First-principles data

When lithium indium oxide (LiInO2) (No. 166) is calculated with PBE0, the PBE0 band gap is 4.70 eV. As measured, LiInO2 (tetragonal, I41/amd) has a band gap of 4.0 eV (powder, UV-vis diffuse reflectance).
We ran PBE0 on As2Cs3O6Y (No. 164) and found that its PBE0 band gap is 4.98 eV.